crystal; symmetry; case; method; result; experiment
InGa2P3; P63mc; -; DFT-PBE; "density 4.239 g/cc; ⟨dNN⟩ 2.416 Å; cell parameter a 3.985 Å; lattice constant c 19.77 Å; mean distance between the phosphorus site and the 4 closest atoms 2.453 Å"; -
TbCoGa5; P4/mmm; +1.2% isotropic strain within the (100) plane; DFT-PBE; volume 18 Å^3/atom; -
ordered Hf0.5Ti0.5O2; Cm; +3% isotropic strain within the (010) plane; DFT-PBE; volume 14 Å^3/atom; -
Dy4Cr3Si6; R-3m; -; DFT-PBE; volume 22 Å^3/atom; -
SrLaZnSbO6; F-43m; -; DFT-PBE; "density 6.446 g/cc; ⟨dNN⟩ 2.163 Å; cell parameter a 8.068 Å; mean distance between the antimony site and the 6 closest atoms 1.981 Å"; -
Hf2TiC3; P-3m1; -; MS2; volume 12 Å^3/atom; -
Sb2Sc2Se3Te3; Pm; -; PBE+D3(BJ); ΔHf -0.7 eV per atom; -
Sn3S2Se; P-3m1; +3.6% [0001]/[1-100] shear strain; DFT-PBEsol; theoretical band gap Eg 0.0 eV; -
Ni2GeSi; Pmm2; -1% biaxial strain in the (001) plane; PET-OMat-S (machine-learned potential); "energy relative to the unstrained structure 1.906 meV per atom; avg. in-plane stress (+ = tension) -2.513 GPa"; -
ordered Al0.5Ga0.5N; P3m1; -1.5% axial strain in the [1-100] direction; WC; theoretical minimum direct band gap 2.587 eV; -
CsH2PO4; P21/m; -1.5% biaxial strain in the (001) plane; DFT-PBE; "cell parameter a 4.880 Å; lattice parameter b 6.354 Å; lattice constant c 8.091 Å; density 3.161 g/cc; ⟨dNN⟩ 1.479 Å; smallest first-neighbour distance of oxygen 1.028 Å"; "CsH2PO4 (P21/m): a = 7.912, b = 6.383, c = 4.882 Å (295 K, on the paper's own axes); unstrained CsH2PO4 (P21/m): density = 3.304 g/cm³ (298 K)"
SrCaNCl; R3m; -; DFT-PBE; εs 15; -